Simulation summary

We ran GLLB-SC on a 2D form of SbNbC2 (+2.4% uniaxial strain in its plane, at right angles to a shortest lattice vector) and found that its electron effective mass is 0.27 m_0. When SiO2 [P1] is calculated with rigid-ion Morse (force field), the cell volume per atom is 17.9 A^3/atom. In experiments on it, the volume is 14.74 Å³/atom (diffraction). When NbW3S8 [P-6m2] is calculated with GFN1-xTB (tight binding), the near-Fermi-level density of states (DOS, window half-width ≈ 0.4 eV) is 0.257 states/eV per atom, the Hill shear modulus is 27.77 GPa, the E_Hill is 72.23 GPa, the stiffness matrix element C11 is 179.9 GPa, the stiffness matrix element C12 is 40.67 GPa and the stiffness matrix element C13 is 14.77 GPa. We ran hybrid DFT (HSE06) on baddeleyite-type TiO2 [P21/c] (at 8 GPa) and found that its calculated E_g (direct) is 3.819 eV. As measured, TiO2 (anatase, I41/amd) at ambient pressure has a smallest direct gap of 3.5 eV. We ran DFT-PBEsol on SrSc2PbO6 [P4/mmm] (at 6 GPa) and found that its near-Fermi-level density of states (DOS, window half-width ≈ 0.2 eV) is 0.969 states/eV per atom. When ZnGe2O5 [P-1] is calculated with DFT (r2SCAN), the E_f is -1.78 eV/atom. When Cu2CoAl [P-3m1] is calculated with DFT-PBE, the calculated energy band gap is 0.00 eV. When V6Co6B [Fd-3m] is calculated with DFT-PBE, the E_f is -0.14 eV/atom. When a 2D form of NiSBr (+3% uniaxial strain along a shortest lattice vector) is calculated with revPBE, the near-Fermi-level density of states (DOS, window half-width ≈ 0.2 eV) is 0.717 states/eV per atom, the strain energy is 5.909 meV atom⁻¹ and the 2D uniaxial stress σ (positive in tension) is 2.127 N/m. When Ba2BiNbO6 [Amm2] is calculated with DFT (LDA), the calculated E_g (direct) is 0.912 eV. Experiment gives Ba2BiNbO6 (double perovskite, R-3) a smallest direct gap of 3.24 eV (film, UV-vis transmission and reflection). When K4SbTaO6 [P3] (-1.5% uniaxial strain along [0001]) is calculated with DFT-PBE (remark: without LO-TO splitting), the highest Γ-point phonon frequency is 769 cm^-1. When HfTiS4 [P-3m1] (+1.2% uniaxial strain along [0001]) is calculated with r²SCAN+rVV10, the lowest zone-center optical phonon frequency (negative if imaginary) is 29.22 cm^-1. We ran DFT-PBEsol on Ta2Zr3CN4 [I4/mmm] and found that its near-Fermi-level density of states (DOS, window half-width ≈ 0.2 eV) is 0.306 states/eV per atom. When HfSnO4 [Cmmm] (at 5 GPa) is calculated with DFT-PBEsol, the calculated energy band gap is 2.47 eV. When GaAlN2 [P3m1] (-1% biaxial strain in the (0001) plane) is calculated with GLLB-SC, the calculated energy band gap is 4.64 eV. When Cs2AgInBr3Cl3 [Cmmm] is calculated with DFT-PBEsol, the calculated energy band gap is 0.00 eV. We ran DFT (r2SCAN) on NiAs-type MoN and found that its near-Fermi-level density of states (DOS, window half-width ≈ 0.2 eV) is 0.453 states/eV per atom and its average v_F is 7.165 10⁵ m/s. We ran HSE06@PBE on Hf2ZrS6 [P-3m1] and found that its calculated energy band gap is 1.68 eV. When CrMoN2 [R-3m] (on the lattice of TiMoN2) is calculated with DFT-PBEsol, the net spin moment is 0.67 μB per atom. We ran DFT-PBEsol on MgGeSi2N4 [I-4] (at 4 GPa) and found that its volumetric strain is -2.538 %. When LaMnCrGe2 [I-4m2] is calculated with DFT-PBE (remark: not the ground state), the cell volume per atom is 18.9 A^3/atom. When beta-Si3N4 [P63/m] (started as P63/m) is calculated with GLLB-SC, the calculated energy band gap is 7.09 eV. When Si3N4 (amorphous) is measured, the band gap is 5.0 eV (298 K). When InGa3P2As2 [Pmm2] (-0.5% biaxial strain in the (001) plane) is calculated with DFT-PBEsol, the d_max from As to its first coordination shell is 2.585 angstrom and the perpendicular strain ε_⊥ along the (001) normal is 0.475 %. We ran HSE06@PBE on LuOCl [P4/nmm] and found that its calculated E_g (direct) is 6.771 eV. We ran WC on SnSi5C3Ge3 [P3m1] (remark: doubtful: it includes the strain energy of another functional's geometry) and found that its E_f is 0.38 eV/atom. When CoPt [Pm-3m] is calculated with revTPSS, the near-Fermi-level density of states (DOS, window half-width ≈ 0.2 eV) is 1.343 states/eV per atom, the spin polarisation in the vicinity of the Fermi level is -85.55 % and the highest spin magnetic moment among all atomic sites is 1.994 μ_B. As measured, CoPt (P4/mmm) has an ordered moment of 1.7 μB (powder, for Co, neutron diffraction). When C [R-3m] (-1.6% biaxial strain in the (0001) plane) is calculated with rev-vdW-DF2, the lattice constant a is 2.426 angstrom, the lattice constant c is 20.46 angstrom, the calculated density is 2.295 g cm⁻³, the average nearest-neighbor distance is 1.401 angstrom, the distance from carbon to the closest atom in its first coordination shell is 1.401 angstrom and the d_max from C to its first coordination shell is 1.401 angstrom. As measured, unstrained C (phase not stated) has a density of 2.3 g/cm³ (293 K, lower of two allotrope values). When ZnHgTe2 [R3m] is calculated with Stillinger-Weber (force field), the cell volume per atom is 30.9 A^3/atom. We ran GW (G0W0@PBE) on rock-salt MgO (at 6 GPa) and found that its calculated E_g (direct) is 7.752 eV. Experiment gives MgO (Fm-3m) at ambient pressure a band gap of 7.8 eV. When SiGe7 [Pmm2] (+1.5% shear strain between [100] and [010]) is calculated with DFT (LDA) (remark: without LO-TO splitting), the highest Γ-point phonon frequency is 397 cm^-1. We ran AM05 on B1 ScN (-3.6% uniaxial strain along [110]) and found that its near-Fermi-level density of states (DOS, window half-width ≈ 0.2 eV) is 0.035 states/eV per atom, its strain energy is 19.29 meV atom⁻¹ and its uniaxial stress σ (positive in tension) is -15.60 GPa. When rock-salt MgS [Fm-3m] (+2.25% biaxial strain in the (111) plane, other dimensions held) is calculated with PET-OMat-S (machine-learned potential), the strain energy is 9.743 meV atom⁻¹ and the mean in-plane normal stress in the tension-positive convention is 3.785 GPa.